Computed values

LaZn2 (P6/mmm, #191), pressurized to 3 GPa by PBEsol => cell volume per atom 20.5 Å3/atom; vs experiment: LaZn2 (Imma) at ambient pressure: volume 23.00 Å³/atom (diffraction)